Mg2ZnCl6, S(Cl) (next to 1 Mg and 2 Zn) in a sheet, 1 out of 18 | DFT-LDA (remark: doubtful) | electron affinity (EA): 7.03 eV
zinc-blende CdTe (F-43m) | GGA-PBE | length of lattice vector a: 6.595 Å; vs experimental value: a = 6.482 Å (zinc blende)